DFT results

rock-salt TiC; GGA-PBEsol; atomic volume 9.9 Å^3/atom [experimental value: volume = 10.13 Å³/atom (diffraction)]
N3 Nb1 Ta2 (space group R32, #155); MACE-MPA-0 (machine-learned potential); atomic volume 10.9 Å^3/atom
Mg1 O3 Zn2 (space group I-4m2, #119); PBE+D4; atomic volume 12.2 Å^3/atom
Pt1 Ru1 Ta2 (space group I4/mmm, #139); r²SCAN; atomic volume 15.9 Å^3/atom
Cd1 S1 Se1 Sn1 (space group R3m, #160); LDA; atomic volume 22.6 Å^3/atom
WSi (space group P-6m2); r²SCAN; atomic volume 14.8 Å^3/atom
Al2 N1 P1 (space group P-4m2, #115); GGA-PBE; atomic volume 15.1 Å^3/atom
Au3 Cs1 Se2 (space group P-3m1, #164); SCAN; atomic volume 30.7 Å^3/atom [experimental value: volume = 29.64 Å³/atom (diffraction)]
AlBP2 (space group P-4m2); GGA-PBEsol; atomic volume 15.7 Å^3/atom
chalcopyrite AgAlSe2; PET-OMAD-S (machine-learned potential); atomic volume 24.1 Å^3/atom [experimental value: volume = 23.83 Å³/atom (diffraction)]
IrRhAl2 (space group P4/mmm); r²SCAN; atomic volume 13.3 Å^3/atom
Ag (space group Fm-3m, #225), under 1.5 GPa; SCC-DFTB (tight binding); atomic volume 19.0 Å^3/atom [experimental value: Ag (Fm-3m) at ambient pressure: volume = 17.06 Å³/atom (diffraction)]
LaIn3 (space group Pm-3m), +4.5% uniaxial strain along [110]; PBE+D3(BJ); atomic volume 27.0 Å^3/atom
SnN3 (space group R-3m); LDA; atomic volume 10.6 Å^3/atom
Al1 B1 N2 (space group R3m, #160), [0001] axis strained uniaxially by -1%; GGA-PBEsol; atomic volume 8.1 Å^3/atom
C4 Ta3 Ti1 (space group Cmmm, #65); SevenNet-l3i5 (machine-learned potential); atomic volume 11.0 Å^3/atom
Ge1 Pt1 Zr1 (space group F-43m, #216); SCAN; atomic volume 19.1 Å^3/atom [experimental value: Ge1 Pt1 Zr1 (Pnma): volume = 16.91 Å³/atom (295 K, diffraction)]
alpha-AlF3 (space group R-3c, #167), under 10 GPa; GGA-PBEsol; atomic volume 9.3 Å^3/atom [experimental value: AlF3 (R-3c) at ambient pressure: volume = 10.90 Å³/atom (diffraction)]
Au2Pb (space group Fd-3m); GGA-PBEsol; atomic volume 21.0 Å^3/atom [experimental value: volume = 20.75 Å³/atom (diffraction)]
B1 ScSe; GGA-PBEsol; atomic volume 19.6 Å^3/atom [experimental value: volume = 20.09 Å³/atom (diffraction)]
C2 Mo1 N1 Zr2 (space group P3m1, #156); r²SCAN; atomic volume 11.9 Å^3/atom
Ca1 Pd5 (space group P6/mmm, #191); GGA-PBEsol; atomic volume 17.5 Å^3/atom [experimental value: volume = 16.15 Å³/atom (diffraction)]
rock-salt CaS (space group Fm-3m); GGA-PBEsol; atomic volume 22.4 Å^3/atom [experimental value: volume = 23.03 Å³/atom (diffraction)]
rutile RuO2, [001] axis strained uniaxially by -0.5%; SevenNet-l3i5 (machine-learned potential); atomic volume 10.8 Å^3/atom [experimental value: unstrained RuO2 (P42/mnm): volume = 10.46 Å³/atom (diffraction)]
Ag1 Al2 Cu1 (space group Fm-3m, #225); WC; atomic volume 14.6 Å^3/atom
Al1 As3 B2 (space group I-4m2, #119); GGA-PBEsol; atomic volume 16.5 Å^3/atom
monoclinic ZrO2, under 3 GPa; GGA-PBE; atomic volume 11.7 Å^3/atom [experimental value: ZrO2 (P21/c) at ambient pressure: volume = 11.74 Å³/atom (diffraction)]
wurtzite InN (space group P63mc, #186); AM05; atomic volume 15.5 Å^3/atom [experimental value: volume = 15.39 Å³/atom (diffraction)]
layered LiRhO2; SCAN; atomic volume 9.3 Å^3/atom
As2 Ga3 P1 (space group I-4m2, #119); GGA-PBEsol; atomic volume 21.8 Å^3/atom
B2 YZn (space group Pm-3m), -1% biaxial strain in the (001) plane; SevenNet-0 (machine-learned potential); atomic volume 22.8 Å^3/atom [experimental value: unstrained YZn (Pm-3m): volume = 22.90 Å³/atom (diffraction)]
AuCu3-type MgPd3; GGA-PBEsol; atomic volume 14.9 Å^3/atom